DFT results

According to HSE, Rb4HFBr2 [P2/m] has a calculated band gap of 4.71 eV. At the HISS level, SnGe2O6 [Ima2] shows a calculated band gap of 5.41 eV. According to DD-RSH-CAM+SOC, Rb2NaAgTiSe4 [C222] has a calculated band gap of 3.34 eV. At the GGA-PBEsol level, Al4NP3 [Amm2] (at 12 GPa) shows a calculated band gap of 0.00 eV. At the HISS level, Mg2Hg2S3Se [R3m] (-3% biaxial strain in the (11-20) plane, other dimensions held) shows a calculated band gap of 1.59 eV. According to MS-PBEl, Sr2Ag2NiO2Se2 [I4/mmm] has a calculated band gap of 0.00 eV. At the GGA-PBEsol level, FePd [I4_1/amd] (+0.5% biaxial strain in the (001) plane) shows a calculated band gap of 0.00 eV. At the WC level, Mg2Y3Ag [P4/mmm] shows a calculated band gap of 0.00 eV. At the HSE level, wurtz-stannite Cu2CdSiS4 (at 5 GPa) shows a calculated band gap of 2.55 eV. Experiment gives Cu2CdSiS4 (orthorhombic, Pmn21) at ambient pressure a band gap of 2.45 eV. At the r²SCAN level, YAu2Ga3 [P6/mmm] (on the lattice of YRh2Ga3) shows a calculated band gap of 0.00 eV. At the HSE level, TaIrAl [Imma] shows a calculated band gap of 0.00 eV. According to HSE, Na2PtSe2 [Cmc2_1] (+2.4% uniaxial strain along [010], other dimensions held) has a calculated band gap of 1.85 eV. At the HSE level, ZrVB4 [P6/mmm] (1 + 1 superlattice) shows a calculated band gap of 0.00 eV. According to SCAN+rVV10, FeNi3Al4 [P4/mmm] (+2.4% biaxial strain in the (100) plane) has a calculated band gap of 0.00 eV. At the PBE0 level, AgGa2AsSe2 [I-4m2] shows a calculated band gap of 1.52 eV. According to r2SCAN+SOC, InB4NP4 [R3m] (on the lattice of InB4NAs4) has a calculated band gap of 0.67 eV. At the GGA-PBEsol level, Ta2VSi2 [P4/mbm] shows a calculated band gap of 0.00 eV. At the rSCAN level, GaAlBP3 [P3m1] (at 4 GPa) shows a calculated band gap of 1.12 eV. According to HSE, Al6P3AsSb2 [P3m1] has a calculated band gap of 0.92 eV. At the N12-SX level, PbHfO3 [R3m] (-2.25% biaxial strain in the (0001) plane) shows a calculated band gap of 4.30 eV. When unstrained PbHfO3 (perovskite, Pbam) is measured, the band gap is 3.4 eV (optical measurement). At the MS2 level, LaSiGe [P6/mmm] shows a calculated band gap of 0.00 eV. At the r²SCAN level, ordered Sn0.25Si0.75 [P3m1] (at 4 GPa) (remark: doubtful: the gap is so narrow that the bands may be crossed or inverted) shows a calculated band gap of 0.06 eV. According to HSE, Mn2PtGe [P4/mmm] (-3.6% uniaxial strain along [100]) has a calculated band gap of 0.00 eV. At the PBEsol+DMFT level, CuPtF6 [R-3] (-1% uniaxial strain along [0001]) shows a calculated band gap of 2.67 eV.